First-principles data

## Sn2SeS3, neutral Sn antisite on the Se site in a sheet, 36-atom supercell
HSE06@PBE results
remark: doubtful
EA: 4.79 eV

## Sb2SeTe2 (space group R3m), 2D sheet, 1-layer slab
PBE+D3 results
remark: doubtful
EA: 4.56 eV

## CuPt-ordered Ga2PAs (space group R3m), (11-20) surface, 7.8 Å film
DFT-PBEsol results
EA: 4.14 eV

## WSSe (space group R3m), 2D sheet, number of layers: 2
DFT (LDA) results
remark: doubtful
EA: 3.63 eV

## SiGe2N4 (space group P21/m), (010) surface, 7.6 Å film
DFT-PBEsol results
EA: 5.00 eV

## Al4PAs2Sb, (11-20)-oriented film, ≈8-Å-thick layer, indices in the ordered crystal's lattice basis
r2SCAN+D4 results
EA: 4.19 eV

## GaAl2PAs2 (space group Imm2), (010) surface, 12.0 Å film
revPBE+D3(BJ) results
remark: doubtful: the cell isn't fully relaxed
EA: 4.09 eV

## In2GaN3(11-20) surface (space group P3m1), thickness t = 3.4 Å
DFT-PBEsol results
EA: 4.21 eV

## InGaSSe (space group P3m1), 2D sheet, number of layers: 2
HSE06@PBE results
remark: doubtful
EA: 4.73 eV

## M'-YTaO4 (space group P2/c), (010) surface, 16.6 Å film
r2SCAN+D3(BJ) results
EA: 3.22 eV

## LaNbO4 (space group I41/a), (001) surface, 8.6 Å film
optB88-vdW results
EA: 2.99 eV

## Bi2AsSbSe3Te3, sheet
DFT-HSE06 results
remark: doubtful
EA: 4.58 eV

## GaAlN2(11-20) surface (space group P3m1), thickness t = 6.3 Å
PBE0@PBE results
EA: 2.86 eV

## In2AlSb3(11-20) surface (space group P3m1), thickness t = 4.5 Å
DFT-PBE results
EA: 3.46 eV

## α-quartz SiO2(0001) surface (space group P3_221), thickness t = 10.9 Å
HSE06@PBE results
EA: 4.07 eV
lab value: SiO2 (amorphous): electron affinity = 0.9 eV (298 K)

## Al2InGaSe4, 2D sheet
PBE+D3(BJ) results
remark: doubtful
EA: 3.90 eV

## InAlN2 (space group P3m1), (11-20) surface, 10.0 Å film
DFT (LDA) results
EA: 4.46 eV

## tetragonal GeO2(100) surface, thickness t = 9.0 Å
PBEsol+D3(BJ) results
EA: 6.45 eV

## tetragonal PbWO4(001) surface, thickness t = 6.0 Å
DFT-PBEsol results
EA: 3.48 eV

## AlN(001) surface (space group Fm-3m), thickness t = 4.0 Å
PBE+D4 results
EA: 1.91 eV
lab value: AlN (wurtzite, P63mc): electron affinity = 1.9 eV (298 K)

## Mg2ZnO3(001) surface (space group Immm), thickness t = 4.5 Å
HSE06@PBE results
EA: 3.28 eV

## AlGaAs2(010) surface (space group Cm), thickness t = 9.9 Å
AM05 results
EA: 3.69 eV

## ZnGeN2 (space group R3m), (11-20) surface, 9.7 Å film
DFT-PBE results
EA: 5.10 eV

## anhydrite (CaSO4), (001) face, thickness t = 14.0 Å
r2SCAN+D3(BJ) results
EA: 1.09 eV

## alpha-GeSe, 2D sheet, number of layers: 3
rev-vdW-DF2 results
EA: 3.84 eV
lab value: GeSe (Pnma): electron affinity = 4.27 eV (ionisation energy less the band gap)

## Bi2Sb2SeTe5 (space group P2/m), 2D sheet, 1-layer slab
PBE+D3(BJ) results
EA: 4.38 eV

## Ba3GaN3, (0001)-oriented film, roughly 8 angstroms thick, using the ordered phase's crystallographic axes, outermost gallium atoms replaced by aluminum
DFT-r2SCAN results
EA: 2.02 eV

## wurtzite CdSe(10-10) surface (space group P6_3mc), thickness t = 11.2 Å
PBE+D4 results
EA: 4.45 eV
lab value: CdSe (P63mc): electron affinity = 4.95 eV (approximate value)

## Ge3Sn(10-10) surface (space group P-3m1), slab thickness 3.6 Å, H-passivated
DFT-PBEsol results
EA: 3.62 eV

## wurtzite HgTe (space group P63mc), (10-10) surface, 12.0 Å film
DFT-PBEsol results
EA: 4.46 eV
lab value: HgTe (F-43m): electron affinity = 5.5 eV

## CsTlClI(110) surface (space group P4mm), thickness t = 7.0 Å
DFT-PBE results
EA: 1.69 eV

## Ga13C2, (0001) film, about 12 Å thick, with Al for the outermost Ga
revPBE results
EA: 3.13 eV